Task: estimate the MACE-MPA-0 (machine-learned potential) result for zinc-blende BeS [F-43m, No. 216].
Answer: volume 14 Å3/atom

Q: What does DFT (PBE) give for Zr3TiNb2N6 [Pm, No. 6] (uniaxial strain ε = +3% along [100])?
A: The volume is 11 Å3/atom.

Q: What does SevenNet-l3i5+D3(BJ) (machine-learned potential) give for Ge3HfO8 [C2/m, No. 12]?
A: The volume is 10 Å3/atom.

Q: What does DFT-LDA give for Cd2ZnI6 [P-3m1, No. 164]?
A: The volume is 32 Å3/atom.

Task: estimate the PBE+D3(BJ) result for TaSeS [P-6m2, No. 187].
Answer: volume 20 Å3/atom

Task: estimate the DFT (PBE) result for GdCo5 [P6/mmm, No. 191].
Answer: volume 14 Å3/atom
Experimentally, it has a volume of 14.12 Å³/atom (diffraction).

Task: estimate the EAM (force field) result for PdNi [R-3m, No. 166].
Answer: volume 13 Å3/atom

Q: What does GFN1-xTB (tight binding) give for α-Ga2O3 [R-3c, No. 167] (+2.4% equibiaxial strain in (0001))?
A: The volume is 11 Å3/atom.
Measurements on unstrained Ga2O3 (C2/m) find a volume of 10.44 Å³/atom (273 K, diffraction).